Simulation summary

r2SCAN meta-GGA run on NdNbO4 (P2_1/c) (remark: 4f moments left out) finished: magnetic moment = 0.00 μ_B/atom
r2SCAN meta-GGA run on KZnAs (P-6m2) finished: average volume per atom = 26.4 Å^3/atom [experiment: KZnAs (P63/mmc): volume = 26.43 Å³/atom (diffraction)]
r2SCAN meta-GGA run on TlAgF2 (Pmmn) finished: magnetic moment = 0.00 μ_B/atom
r2SCAN+D4 run on Te2I (Pbam) finished: average volume per atom = 34.7 Å^3/atom [experiment: Te2I (Pnma): volume = 35.98 Å³/atom (diffraction)]
Boltzmann equation in PET-MAD, on a structure that the potential relaxed and DFT didn't run on MgAl2TiO6 (R3), temperature: 300 finished: average phonon thermal conductivity at room temperature from Boltzmann transport with an ML potential = 12.71 W/m-K, lattice contribution to the thermal conductivity at room temperature, maximum over all directions (Boltzmann transport, machine-learnt potential) = 13.73 W/m-K, lattice contribution to the thermal conductivity at room temperature, minimized over direction (Boltzmann equation, ML interatomic potential) = 10.68 W/m-K, ratio of largest to smallest principal lattice thermal conductivity at room temperature from the phonon Boltzmann equation with a machine-learnt potential = 1.28, isotopically pure mean κL at room temperature (MLIP, BTE) = 12.81 W/m-K, average fractional linewidth Γ/ω at room temperature from the phonon BTE with an ML potential = 1.3 %
r2SCAN meta-GGA run on CsCl-type VTc finished: transport spin polarisation Pt (negative for minority spin) = 0.0 %, minimum plasma frequency over all directions = 5.44 eV, plasma frequency maximized over polarization directions = 5.44 eV, ρλ figure of merit = 12.4 10⁻¹⁶ Ω m², ρ0λ along the optimal transport axis = 12.4 10⁻¹⁶ Ω m², resistivity–mean free path product along the least favorable axis = 12.4 10⁻¹⁶ Ω m²
r2SCAN meta-GGA run on ScGeB (Cmcm) finished: heat of formation = -0.46 eV atom⁻¹
GGA-PBEsol run on ScZnGa2 (P4/mmm) finished: electrical resistivity anisotropy ratio (max/min) = 1.12, phonon contribution to the resistivity at room temperature along the best-conducting axis = 8.73 μΩ-cm, 300 K nanowire resistivity for a square cross section 8 nm on a side = 22.6 μΩ-cm, electron mean free time in the Drude model at room temperature = 15.6 fs, plasma frequency (PBEsol) = 5.78 eV, ρph(77 K) from Ziman's resistivity formula = 1.42 μΩ-cm